Compound; Space group; System; Functional; Remark; Result; experimental value
willemite-II Si3N4; -; -; DFT (PBE); -; mean electron mass 0.82 m_e; Si3N4 (amorphous): electron mass 0.5 m_e (film, approximate value)
PbGe3; P-6m2; -; DFT (PBE); -; theoretical band gap 0.00 eV; -
VZrS2Se2; P-3m1; -; PBE+D3(BJ); -; volume 20.0 Å³/atom; -
Ba2BiTaO6; Pmm2; -; DFT (PBEsol); doubtful: it includes the strain energy of another functional's geometry; energy of formation -2.45 eV/atom; -
Ba2SnO4; Pnma; -; SevenNet-0 (machine-learned potential); -; volume 20.0 Å³/atom; Ba2SnO4 (I4/mmm): volume 16.17 Å³/atom (diffraction)
MnFeGa4O8; F-43m; ε_[110] = -3.6%, uniaxial; r2SCAN meta-GGA; not the ground state; volume 10.7 Å³/atom; -
NaCdAsO4; Pnma; -; HSEsol; -; theoretical smallest direct gap 3.722 eV; -
ScIn2AlN4; P-42m; -; DFT (PBE); -; bulk modulus 142 GPa; -
GaN; -; free-standing 2D crystal; DFT (PBEsol); -; "mean distance to the nearest neighbour 1.838 Å; height between the outermost atoms 0.000 Å; lattice constant a 3.184 Å; mean distance from the Ga site to its 3 nearest neighbours 1.838 Å"; -
ordered In0.5Al0.5N; Pna21; -; DFT (PBE); -; energy relative to the P3m1 structure -109.8 meV/atom; -
CaH2O2; -; free-standing 2D crystal, biaxial strain ε_∥ = +3%; DFT (PBE); without LO-TO splitting; top optical phonon 3779 cm-1; -
InH2F; P4/mmm; -; r2SCAN meta-GGA; -; energy of formation -0.73 eV/atom; -
ordered TiSi0.5Ge0.5; C2/m; +1.2% equibiaxial strain in (001); DFT (PBE); without LO-TO splitting; top optical phonon 362 cm-1; -
ordered Si0.5Ge0.5; Pmma; -2.4% equibiaxial strain in (100); PW91; -; "energy relative to the unstrained cell 14.36 meV/atom; mean in-plane stress, positive in tension -4.451 GPa"; -
MgZn2O3; P3m1; 12 GPa; rev-vdW-DF2; doubtful; hole mass (harmonic mean over directions) 0.662 m_e; -
GaAl7As8; P-4m2; -; DFT (PBEsol); -; theoretical band gap 1.33 eV; -
Pb2SnNb3O9; P-3m1; -; RPBE; doubtful: it includes the strain energy of another functional's geometry; energy of formation -1.84 eV/atom; -
GaAl2P3; Cm; ε_[001] = +3%, uniaxial; DFT (PBE); -; "longest distance from Ga to its first shell of neighbours 2.441 Å; mean transverse strain -0.508 %"; -
AlB2N3; Cmc21; +2.4% shear strain between [010] and [001]; HSE06+D3(BJ); -; theoretical band gap 5.52 eV; -
TaMoSe4; P-6m2; -; rev-vdW-DF2; -; "density of states within about 0.2 eV of the Fermi level 0.425 states/eV per atom; shear modulus (Hill average) 27.50 GPa; Young's modulus (Hill average) 69.16 GPa; elastic constant C11 163.1 GPa; elastic constant C12 51.94 GPa; elastic constant C13 15.42 GPa"; -
SnGe4Si7; Cm; -; SevenNet-0 (machine-learned potential); -; lowest optical phonon at the zone centre (negative if imaginary) 66.87 cm⁻¹; -
Pb2ZrNbO6; Pmm2; -; DFT (PBE); -; energy of formation -2.23 eV/atom; -
ordered Ta0.25Nb0.75S2; P3m1; -; PBE+D3(BJ); -; volume 18.3 Å³/atom; -
Sr3HfZr2O9; Cmmm; -; DFT (PBEsol); doubtful; hole mass (harmonic mean over directions) 1.227 m_e; -